CHGNet 0.3.0 (machine-learned potential) predicts that the (11-20) surface of AlGaMgO4 in R3m (7.9 Å film) has a surface energy of 0.74 J/m². HSE06 hybrid DFT predicts that a sheet of PbS has an electron affinity of 2.38 eV. SevenNet-l3i5 (machine-learned potential) gives orthorhombic Pt₅La in Cmmm, orthorhombic a volume of 19.1 Å³ per atom. In experiments on Pt5La (P6/mmm), the volume is 18.42 Å³/atom (diffraction). DFT (PBEsol) gives HfTaS2Se2 in Pm a density of states within about 0.2 eV of the Fermi level of 0.343 states/eV per atom. DFT (PBEsol) predicts that KGdO2 in R-3m has a volume of 16.3 Å³ per atom. optB88-vdW predicts that nevskite (BiSe) has a calculated gap between filled and empty levels of 0.000 eV. HSE06@PBE gives the (10-10) surface of wurtzite ZnO in P63mc (8.4 Å film) an ionization energy of 7.34 eV. In the lab, it shows an ionisation energy of 7.82 eV ((10-10) face). RPBE predicts that baddeleyite (ZrO₂) (remark: doubtful: it includes the strain energy of another functional's geometry) has a formation energy of -3.32 eV per atom. In the lab, it shows a formation enthalpy of -261.5 kcal/mol (monoclinic, 298 K). DFT (PBEsol) predicts that TiNbGe2Si2 in F222 has a density of states within about 0.2 eV of the Fermi level of 0.276 states/eV per atom. DFT (PBE) gives the tetragonal Ni₂CoSi₆(100) surface in I4/mmm, tetragonal (film thickness 3.8 Å) a surface energy of 1.40 J/m². WC predicts that the monoclinic Ni₂Fe₃(001) surface in C2/m, monoclinic (film thickness 16.5 Å) has a work function of 4.37 eV. PET-OMat-S (machine-learned potential) predicts that substitutional Ir on the Pt site (6-fold site) in rhombohedral Pt₂KSe₃ in R-3m, rhombohedral (sublattice concentration 1/8) has a substitution energy of 0.66 eV. DFT-LDA predicts that a neutral In vacancy in rhombohedral AlInS₃ in R-3, rhombohedral (30 atoms per supercell) has a net spin moment of the cell of 2.901 μB and a largest spin moment on one atom of 0.475 μB. rev-vdW-DF2 predicts that a nanosheet of rhombohedral FeCl₂ in R-3m, rhombohedral (2-layer) has a cleavage energy of 0.24 J/m². DFT-LDA predicts that a nanosheet of trigonal ordered GaSe₀.₅S₀.₅ in P3m1, trigonal (1L) (remark: doubtful) has an electron affinity of 4.14 eV. r2SCAN meta-GGA gives tetragonal Al₄CuRu in I422, tetragonal a density of states within about 0.4 eV of the Fermi level of 0.452 states/eV per atom.